| compound | space group | system | theory | remark | result | expt. |
|---|---|---|---|---|---|---|
| MnLa4OS6 | P6_3mc, no. 186 | - | DFT (r2SCAN) | - | formation energy per atom -2.5 eV per atom | - |
| cubic Y2O3 | Ia-3 | - | r²SCANh | without LO-TO splitting | highest phonon wavenumber at q = 0 (without LO–TO splitting) 599 1/cm | highest zone-centre phonon 592 cm⁻¹ (powder, Raman) |
| Sr2Zn2Al | Immm | - | DFT (r2SCAN) | - | theoretical density 4.20 g/cm^3; energy above the convex hull of competing phases -5 meV atom⁻¹; cohesive energy 2.28 eV per atom; total DOS at the Fermi energy 0.59 per eV per atom | - |
| BiGdSrBaO6 | P-1, no. 2 | - | DFT (r2SCAN) | the magnetic order is undecided | magnetization M 0.0 μB/atom | - |
| CsAuF4 | Immm | (100) surface | DFT (r2SCAN) | - | surface energy 0.1 J/m² | - |
| SnPtTe | P2_13, no. 198 | - | DFT (r2SCAN) | - | formation energy per atom -0.6 eV per atom | - |
| AlZn | R-3m, no. 166 | - | r²SCAN+D4 | - | V/N 15 Å³/atom | - |
| TaCu3Te2Se2 | Cmm2, no. 35 | - | Boltzmann equation in r²SCAN+rVV10 | - | r2SCAN BTE coherent share of κ_lat at 300 K 1.10 %; highest-to-lowest directional ratio of lattice thermal conductivity κl at 300 K obtained by solving the BTE with r2SCAN force constants 1.08; lowest directional κL at 300 K (r2SCAN, phonon BTE) 4.66 W m-1 K-1; ⟨Γ/ω⟩ (phonon BTE, r2SCAN, 300 K) 1.47 %; Tr(κL)/3 at 300 K from DFT (r2SCAN) and the Boltzmann transport equation 4.82 W m-1 K-1 | - |
| Bi2OSe2 | C2/m, no. 12 | - | r²SCAN+rVV10 | - | modulus of rigidity 16 GPa; elastic modulus (E) 41 GPa | - |
| Ba3Pb2B3O9Cl | C222_1, no. 20 | - | r²SCAN+rVV10 | - | incompressibility 60 GPa | - |
| AlZr3N | Cmcm, no. 63 | - | DFT (r2SCAN) | - | magnetization M 0.0 μB/atom | - |
| HoMnAl | Imma | - | DFT (r2SCAN) | 4f moments left out | magnetization M 0.0 μB/atom | - |